First-principles data

Task: estimate the DFT (PBEsol) result for a neutral Te_S center (site 1 of 3) in a sheet of Hf2Te3S3 (supercell of 32 atoms at an in-plane biaxial strain of +1%) (remark: doubtful).
Answer: E_vac − E_F 4.90 eV

Q: What does DFT (PBE) give for the (100) surface of HfTiN [Pmn21] (4.7 Å film)?
A: The E_vac − E_F is 3.48 eV.

Task: estimate the DFT (PBE) result for a sheet of FePS3 [C2/m] (2 layers).
Answer: E_vac − E_F 5.13 eV
In experiments on FePS3 (layered van der Waals crystal, C2/m), the work function is 4.9 eV ((001) face, UPS).

Q: What does revPBE give for the Ti2AgIn (110) surface [P4mm] (4.6 Å slab)?
A: The E_vac − E_F is 3.82 eV.

Q: What does vdW-DF-C09 give for a sheet of TaSSe [P63mc] (3 layers) (remark: doubtful)?
A: The E_vac − E_F is 5.83 eV.

Task: estimate the DFT (PBE) result for the (001) surface of CrSb2 [Pnnm] (4.7 Å film).
Answer: E_vac − E_F 3.90 eV

Q: What does PBE+D3(BJ) give for a sheet of NbSnSeS3 [Pm] (2 layers)?
A: The E_vac − E_F is 5.52 eV.

Q: What does DFT (PBE) give for the Be (11-20) surface [P6_3/mmc] (10.2 Å slab)?
A: The E_vac − E_F is 4.00 eV.
When Be (P63/mmc) is measured, the work function is 4.95 eV.